Simulation summary

1. CdGaAlTe4 (I-4): HSE calculated minimum direct band gap 2.07 eV
2. BiAl2P (#122): HSE calculated minimum direct band gap 1.45 eV, bandgap calculated with spin–orbit coupling (SOC) 1.17 eV
3. kyawthuite (BiSbO4) (C2/c): HSE calculated minimum direct band gap 4.41 eV
4. Mg2SrSb2 (#164): HSE calculated minimum direct band gap 2.21 eV
5. Rh2CaO4 (#62): HSE calculated minimum direct band gap 2.80 eV, bandgap calculated with spin–orbit coupling (SOC) 2.79 eV
6. Ta2AgLaO7 (#119): HSE calculated minimum direct band gap 2.99 eV
7. SnKSb (#186): HSE calculated minimum direct band gap 0.72 eV, bandgap calculated with spin–orbit coupling (SOC) 0.56 eV [measured: band gap 0.54 eV (powder, diffuse reflectance)]
8. Rh2BaGe4S6 (#61): HSE calculated minimum direct band gap 2.09 eV
9. CdCu2SiTe2S2 (#5): HSE06+D3 calculated minimum direct band gap 1.82 eV, bandgap calculated with spin–orbit coupling (SOC) 1.75 eV, ρ_calc 5.45 g cm⁻³, energy above the lowest-energy combination of other phases 40 meV atom⁻¹
10. apatite-type Ca5P3O12Br: HSE calculated minimum direct band gap 6.25 eV
11. diamond cubic Si (#227): HSE calculated minimum direct band gap 3.31 eV [measured: smallest direct gap 3.4 eV (300 K)]
12. LiSiBO4 (#82): HSE calculated minimum direct band gap 9.10 eV